{"formula": "Sc4FeAl3", "sg": "P4/mmm, #123", "xc": "DFT (r2SCAN)", "volume per atom [Å³/atom]": 18.6}
{"formula": "C17H14O2", "sg": "Cc", "xc": "r2SCAN+rVV10", "ΔH_f [eV/atom]": -0.11}
{"formula": "C10H8Cl3N3OS", "sg": "P-1, #2", "xc": "r2SCAN+rVV10", "C 2p electron count per atom (filled states)": 2.6, "normalized first moment of the occupied C 2p projected density of states about the VBM [eV]": -5.84, "H 1s electron count per atom (filled states)": 0.7, "normalized first moment of the occupied H 1s projected density of states about the VBM [eV]": -5.61, "O 2p electron count per atom (filled states)": 4.3, "normalized first moment of the occupied O 2p projected density of states about the VBM [eV]": -3.98}
{"formula": "Sc3AsP2", "sg": "Pnma, #62", "xc": "DFT (r2SCAN)", "Drude plasma energy ħΩ_p [eV]": 2.38, "√⟨v_F²⟩ [×10⁵ m/s]": 6.35, "ρ_0 × λ [×10⁻¹⁶ Ω m²]": 57.4, "ħω_p,min [eV]": 2.37, "largest intraband plasma frequency [eV]": 2.41, "ρλ along the most favorable axis [×10⁻¹⁶ Ω m²]": 57.1}
{"formula": "FeCo3", "sg": "P-1, #2", "xc": "DFT (r2SCAN)", "remark": "metallic, and in good metals electrons carry most of the heat", "B/G ratio": 1.82, "longitudinal wave speed c_L [km/s]": 6.35, "transverse sound velocity [km/s]": 3.58, "Debye velocity [km/s]": 3.98, "Debye temperature [K]": 530, "minimum lattice thermal conductivity κ_min [W/mK]": 1.5}
{"formula": "orthorhombic Mn3V2O8", "xc": "r2SCAN+U", "11 component of the elastic stiffness tensor in Voigt notation [GPa]": 169, "12 component of the elastic stiffness tensor in Voigt notation [GPa]": 73.3, "13 component of the elastic stiffness tensor in Voigt notation [GPa]": 77.4, "22 component of the elastic stiffness tensor in Voigt notation [GPa]": 196, "23 component of the elastic stiffness tensor in Voigt notation [GPa]": 84.7, "33 component of the elastic stiffness tensor in Voigt notation [GPa]": 181}
{"formula": "Ba2Sr3Ge3Si4", "sg": "P-62m, #189", "xc": "DFT (r2SCAN)", "density of states at the Fermi energy [per eV per atom]": 0.24}
{"formula": "SrEu(OH)2Br2", "sg": "Cm", "xc": "DFT (r2SCAN)", "splitting between the top valence band and the next same-spin band [eV]": 0.00}
{"formula": "CuAl2O4", "sg": "I41/amd, #141", "xc": "r2SCAN+U", "volume per atom [Å³/atom]": 9.3, "measured": "CuAl2O4 (Fd-3m): volume = 9.40 Å³/atom (diffraction)"}
{"formula": "RbPaAs2", "sg": "R-3m, #166", "xc": "r2SCAN+rVV10", "basal-plane hole effective mass [mₑ]": 1.2, "hole effective mass along [001] [mₑ]": 12}
{"formula": "RbFe(SO4)2", "sg": "C2/m, #12", "xc": "r2SCAN+U", "O 2p electron count per atom (filled states)": 4.9, "normalized first moment of the occupied O 2p projected density of states about the VBM [eV]": -2.89}
{"formula": "Tl2MnBr3Cl", "sg": "Immm, #71", "xc": "r2SCAN+U+rVV10 shifted to the HSE06 gap", "RI (long-wavelength limit)": 2.07, "electronic contribution to the dielectric constant": 4.31, "refractive index at 589 nm": 2.15, "optical birefringence (λ → ∞)": 0.054, "birefringence at 589 nm": 0.062, "ν_d": 20}
{"formula": "Zr3NiPd3As4", "sg": "Pm", "xc": "DFT (r2SCAN)", "44 component of the elastic stiffness tensor in Voigt notation [GPa]": 61.6, "55 component of the elastic stiffness tensor in Voigt notation [GPa]": 41.2, "66 component of the elastic stiffness tensor in Voigt notation [GPa]": 69.3, "15 component of the elastic stiffness tensor in Voigt notation [GPa]": 2.2, "25 component of the elastic stiffness tensor in Voigt notation [GPa]": 3.7, "35 component of the elastic stiffness tensor in Voigt notation [GPa]": 3.7}
{"formula": "Ce2Ir7", "sg": "R-3m", "xc": "DFT (r2SCAN)", "11 component of the elastic stiffness tensor in Voigt notation [GPa]": 365, "12 component of the elastic stiffness tensor in Voigt notation [GPa]": 193, "13 component of the elastic stiffness tensor in Voigt notation [GPa]": 144, "33 component of the elastic stiffness tensor in Voigt notation [GPa]": 417, "44 component of the elastic stiffness tensor in Voigt notation [GPa]": 70.2, "14 component of the elastic stiffness tensor in Voigt notation [GPa]": 17.4}
{"formula": "LaAg2InF8", "sg": "P2/m, #10", "xc": "DFT (r2SCAN)", "compression modulus [GPa]": 72}
{"formula": "CaPd2Zn9", "sg": "I41/amd", "xc": "DFT (r2SCAN)", "Re(ε) at 633 nm": -16, "imaginary part of the dielectric function at 633 nm": 18}
{"formula": "Ta2CrRu5B2", "sg": "P4/mbm, #127", "xc": "DFT (r2SCAN)", "ΔH_f [eV/atom]": -0.47}
{"formula": "RbKGeSe2S", "sg": "C2/m, #12", "xc": "r2SCAN+rVV10", "magnitude of C_Q(K) [MHz]": 1.24, "highest zero-field quadrupole resonance frequency of the K nuclei [MHz]": 0.701, "electric field gradient V_zz at Ge [×10²¹ V/m²]": -8.96, "EFG asymmetry parameter η at the Ge site": 0.72, "magnitude of C_Q(Ge) [MHz]": 42.4, "highest zero-field quadrupole resonance frequency of the Ge nuclei [MHz]": 6.77}
{"formula": "LaAu2Sn3", "sg": "C2/m, #12", "case": "119Sn Mössbauer spectroscopy", "xc": "DFT (r2SCAN)", "average isomer shift relative to CaSnO3 or SnO2 [mm/s]": 2.22}
{"formula": "TiPt3Ga", "sg": "C2/c", "xc": "DFT (r2SCAN)", "ΔH_f [eV/atom]": -0.84}
{"formula": "Y2HfNiCu2Al3", "sg": "Amm2, #38", "xc": "DFT (r2SCAN)", "mean interband ε″ (800–2500 nm)": 30}
{"formula": "Cs2Co2PdSe4", "sg": "Fmmm, #69", "xc": "r2SCAN+rVV10", "splitting between the top valence band and the next same-spin band [eV]": 0.07}
{"formula": "Ba3PaO6", "sg": "R-3, #148", "xc": "DFT (r2SCAN)", "Ba 5p electron count per atom (filled states)": 5.9, "DOS-weighted average of E − E_F over occupied Ba 5p states [eV]": -10.52, "Pa 6d electron count per atom (filled states)": 1.7, "DOS-weighted average of E − E_F over occupied Pa 6d states [eV]": -2.42, "Pa 5f electron count per atom (filled states)": 1.6, "DOS-weighted average of E − E_F over occupied Pa 5f states [eV]": -1.33}
{"formula": "Pd4Pt3Zn", "sg": "C2/m, #12", "xc": "DFT (r2SCAN)", "modulus of the Pd atomic spin moment with SO coupling [Bohr magnetons]": 0.00, "modulus of the Pt atomic spin moment with SO coupling [Bohr magnetons]": 0.00, "total spin moment M_spin with spin–orbit coupling (SOC) [μB per formula unit]": 0.00}